| Formula | Symmetry | Case | Functional | Remark | Result | experiment |
|---|---|---|---|---|---|---|
| LiNbO3-type ZnTiO<sub>3</sub> | R3c | uniaxial strain ∥ [1-100]: -1.6% | DFT (PBEsol) | - | ε<sub>s</sub> 35.8 | unstrained ZnTiO3 (R-3): static permittivity = 21 (ceramic, at microwave frequency) |
| Ag1 Al1 Te2 | Pmn2<sub>1</sub> | (100) in-plane biaxial strain of +1.6% | r2SCAN meta-GGA | - | maximum distance from Al to its first-shell neighbors 2.741 angstrom; relative change in the (100) interplanar spacing -1.423 % | - |
| As1 H1 Sr1 | P2<sub>1</sub>/m | (010) in-plane biaxial strain of +1.6% | r2SCAN meta-GGA | - | lowest Γ-point phonon frequency excluding acoustic modes (imaginary reported as negative) 62.23 cm⁻¹ | - |
| Ga1 Mg1 Ni1 | Amm2 | - | r2SCAN meta-GGA | - | DOS near E<sub>F</sub> (about ±0.2 eV) 0.448 states/eV per atom | - |
| baddeleyite-type NbNO | P21/c | - | B3PW91 | - | theoretical electronic band gap 3.11 eV | NbNO (P21/c): optical gap = 2.1 eV (at an unstated temperature, on a film) |
| ordered Ta<sub>0.75</sub>Nb<sub>0.25</sub>W | Cmmm | - | DFT-LDA | - | theoretical electronic band gap 0.00 eV | - |
| CsAgC2 | P4/mmm | - | SevenNet-l3i5 (machine-learned potential) | - | bulk elastic modulus 28 GPa | - |
| Li1 O1 | P-6m2 | at 4 GPa | DFT (PBEsol) | without LO-TO splitting | highest phonon wavenumber at q = 0 (without LO–TO splitting) 849 cm⁻¹ | Li1 O1 (P63/mmc) at ambient pressure: highest zone-centre phonon = 788 cm⁻¹ (powder, Raman) |
| Ge3 Pb1 Si1 Sn7 | P3m1 | at 1.5 GPa | r2SCAN+SOC | - | V/N 30.3 Å³/atom | - |
| Cu8 Ir1 | I4/mmm | uniaxial strain ∥ [110]: -1.5% | HSE06 hybrid DFT | - | V/N 12.2 Å³/atom | - |
| Ca3 O8 Ta2 | C2/m | - | DFT (PBEsol) | doubtful: two programs disagree under PBEsol | harmonic average of the effective mass of holes over crystal directions 2.422 m0 | - |
| Au1 Na1 S2 | P4/mbm | - | PET-MAD-S 1.6+D3(BJ) (machine-learned potential) | - | V/N 20.6 Å³/atom | - |